Q: What does DFT (r2SCAN) give for Tl2ClI (P4/mmm)?
A: The lattice constant a is 4.807 Å, the lattice constant c is 6.818 Å, the density is 6.020 g/cm³ and the mean distance to the nearest neighbour is 3.399 Å.

Q: What does DFT (PBE) give for ordered Cd$_{0.375}$Zn$_{0.625}$S$_{0.625}$Se$_{0.375}$ (Cm) ([010] axis strained uniaxially by +1.6%)?
A: The lattice constant a is 27.38 Å, the lattice constant b is 4.087 Å, the lattice constant c is 6.997 Å, the density is 4.649 g/cm³, the mean distance to the nearest neighbour is 2.432 Å and the shortest distance from Cd to its first shell of neighbours is 2.546 Å.

Task: estimate the DFT (PBE) result for ordered Ga$_{0.25}$Al$_{0.75}$N (Pmc2$_{1}$) (Pmc21 configuration, 42% heteroatomic pairs).
Answer: lattice constant a 3.150 Å, lattice constant b 10.91 Å, lattice constant c 5.082 Å, density 3.932 g/cm³ and mean distance to the nearest neighbour 1.908 Å

Task: estimate the DFT (PBE) result for vanadium(IV) oxide(B).
Answer: lattice constant a 12.02 Å, lattice constant b 3.722 Å, lattice constant c 6.428 Å, density 4.005 g/cm³, mean distance to the nearest neighbour 1.816 Å and β of the conventional cell 107.0 °
Experiment gives it a = 12.03, b = 3.69, c = 6.42 Å (powder, on the paper's own axes) and a density of 4.05 g/cm³ (VO2(B)).

Q: What does DFT (PBEsol) give for cassiterite (stannic oxide) ([001] axis strained uniaxially by -1.5%)?
A: The lattice constant a is 4.800 Å, the lattice constant c is 3.168 Å, the density is 6.857 g/cm³, the mean distance to the nearest neighbour is 2.061 Å, the shortest distance from O to its first shell of neighbours is 2.061 Å and the longest distance from O to its first shell of neighbours is 2.075 Å.
Experiment gives unstrained SnO2 (P42/mnm) a = 4.72, c = 3.18 Å (powder, room-temperature XRD). Experiment gives unstrained SnO2 (tetragonal, P42/mnm) a density of 6950 kg/m³ (293 K).

Q: What does DFT (PBE) give for Cs$_{2}$CuAlI$_{6}$ (P4/mmm)?
A: The lattice constant a is 5.732 Å, the lattice constant c is 11.92 Å, the density is 4.737 g/cm³ and the mean distance to the nearest neighbour is 3.056 Å.

Task: estimate the DFT (LDA) result for ordered GaP$_{0.5}$As$_{0.5}$ (Pm) (biaxially strained by +2.4% in the (010) plane).
Answer: lattice constant a 6.898 Å, lattice constant b 3.846 Å, lattice constant c 9.759 Å, density 4.721 g/cm³, mean distance to the nearest neighbour 2.392 Å and shortest distance from P to its first shell of neighbours 2.370 Å

Task: estimate the DFT (PBEsol) result for Pb$_{4}$C$_{3}$Ge (P$\bar{4}$m2).
Answer: lattice constant a 3.839 Å, lattice constant c 11.65 Å, density 9.067 g/cm³, mean distance to the nearest neighbour 2.365 Å, shortest distance from Ge to its first shell of neighbours 2.715 Å and longest distance from Ge to its first shell of neighbours 2.715 Å

Q: What does DFT (PBEsol) give for ordered Mg$_{0.5}$Hg$_{0.5}$Se (R3m) (at 4.5 gigapascals)?
A: The lattice constant a is 4.197 Å, the lattice constant c is 20.03 Å, the density is 6.242 g/cm³, the mean distance to the nearest neighbour is 2.530 Å and the mean distance from the Hg site to its 4 nearest neighbours is 2.591 Å.

Task: estimate the PBE+U result for Li$_{3}$WCo$_{4}$O$_{8}$ (C2/m).
Answer: lattice constant a 10.30 Å, lattice constant b 6.117 Å, lattice constant c 6.159 Å and β of the conventional cell 126.2 °

Task: estimate the DFT (PBEsol) result for ordered Ga$_{0.5}$Al$_{0.5}$N (Cm).
Answer: lattice constant a 16.34 Å, lattice constant b 3.146 Å, lattice constant c 5.094 Å, density 4.745 g/cm³, mean distance to the nearest neighbour 1.904 Å and β of the conventional cell 90.00 °

Task: estimate the DFT (PBEsol) result for ordered Rb$_{2}$K$_{0.5}$Na$_{0.5}$AuO (P4/mmm) (biaxially strained by -1.5% in the (001) plane).
Answer: lattice constant a 5.467 Å, lattice constant c 9.659 Å, density 4.773 g/cm³, mean distance to the nearest neighbour 2.753 Å, shortest distance from K to its first shell of neighbours 2.597 Å and longest distance from K to its first shell of neighbours 2.597 Å

Q: What does DFT (PBE) give for Ti$_{3}$Pt$_{3}$Ge$_{2}$Si (P3m1) (biaxially strained by +0.5% in the (0001) plane)?
A: The lattice constant a is 4.233 Å, the lattice constant c is 10.29 Å, the density is 9.381 g/cm³, the mean distance to the nearest neighbour is 2.563 Å, the shortest distance from Pt to its first shell of neighbours is 2.525 Å and the longest distance from Pt to its first shell of neighbours is 2.620 Å.

Task: estimate the DFT (PBE) result for Cs$_{2}$Mn$_{3}$GeP$_{4}$ (C222).
Answer: lattice constant a 5.610 Å, lattice constant b 14.92 Å and lattice constant c 5.605 Å

Task: estimate the DFT (r2SCAN) result for a two-dimensional (2D) nanosheet of Sn$_{2}$ZrPtS$_{4}$Se$_{4}$.
Answer: lattice constant a 7.394 Å, lattice constant b 12.92 Å, mean distance to the nearest neighbour 2.528 Å, height between the outermost atoms 3.294 Å, shortest distance from Se to its first shell of neighbours 2.522 Å and longest distance from Se to its first shell of neighbours 2.712 Å

Task: estimate the PBE+U result for La$_{4}$CuCrO$_{8}$ (P4/mmm).
Answer: lattice constant a 4.053 Å and lattice constant c 12.61 Å